| Crystal | Symmetry | Case | Method | Remark | Result | observed |
|---|---|---|---|---|---|---|
| Sc$_5$Pt$_4$Ga | P4/mmm | point defect Sc$_\text{Pt}$[0] (site 2 of 2), supercell size: 40 atoms | r2SCAN+SOC | - | density of states within about 0.4 eV of the Fermi energy 0.583 states/eV per atom | - |
| Be$_2$CuGaSe$_4$ | I$\bar{4}$2m | - | DFT (PBEsol) | - | m$_e$* 0.18 m_e | - |
| Ga5Al2Sb7 | R3m | neutral Ga-on-Sb antisite (site 1 of 7), 42-atom cell, from the pure elements | SevenNet-0 (machine-learned potential) | - | formation energy 0.61 eV | - |
| BaCaRh2Ge2 | P4mm | Si substituting for Ge (site 2 of 2), 1 in 8 | AM05 | - | density of states within about 0.4 eV of the Fermi energy 0.530 states/eV per atom | - |
| LaHfNbN3 | P21/m | (100) surface, 16.7 Å film | SevenNet-l3i5 (machine-learned potential) | - | surface energy γ 1.65 J m-2 | - |
| MoCo$_3$ (100) | Pmmn | 4.0 Å thick film | DFT (PBEsol) | - | magnetic moment per atom 0.64 μ_B/atom | - |
| NbSe$_2$ | Cmcm | - | r2SCAN+D3(BJ) | - | V/N 22.2 A^3/atom | NbSe2 (P-6m2): volume 22.24 Å³/atom (diffraction) |
| Mg2Rh5GaB2 | P4/mbm | - | r2SCAN+D3(BJ)-ATM | - | density of states within about 0.4 eV of the Fermi energy 0.263 states/eV per atom | - |
| Cd3STe2 | Imm2 | (100) surface, 11.1 Å film | HISS+SOC | - | VBM depth below vacuum 6.08 eV | - |
| Pt$_2$PdSi$_4$ (11$\bar{2}$0) | R$\bar{3}$m | 9.6 Å thick film | DFT (r2SCAN) | - | calculated band-gap energy 0.00 eV | - |
| LiFeAl$_2$O$_6$ | C2/m | point defect Mn$_\text{Fe}$, sublattice concentration 1/5 | r2SCAN+rVV10 | not the ground state | substitution energy -0.97 eV | - |
| MgCdSeTe (010) | Cc | 13.2 Å thick film | r2SCAN+D3(BJ)-ATM | - | VBM depth below vacuum 6.03 eV | - |
| ordered In$_{0.75}$Ga$_{0.25}$N | P$\bar{4}$m2 | point defect V$_\text{In}$[0] (site 2 of 2), supercell size: 32 atoms | DFT (r2SCAN) | - | total spin moment m$_s$ of the cell 3 μ_B; largest local magnetic moment (spin contribution) 0.621 μ_B | - |
| Zn$_2$SiO$_4$-II | - | point defect Be$_\text{Zn}$, sublattice concentration 1/8 | hybrid DFT (HSE06) | - | calculated max. energy gap near E$_F$ 4.794 eV; calculated HOMO-LUMO energy gap ΔE$_{HL}$ 4.794 eV | undoped Zn2SiO4 (willemite, R-3): band gap 5.4 eV |
| ScRu$_2$P$_2$ (100) | I4/mmm | 4.0 Å thick film | DFT (LDA) | - | density of states within about 0.2 eV of the Fermi energy 0.836 states/eV per atom | - |
| BaLaTi2O6 | P4/mmm | Sr substituting for Ba, 1 in 4 | HSEsol | - | density of states within about 0.4 eV of the Fermi energy 0.209 states/eV per atom | - |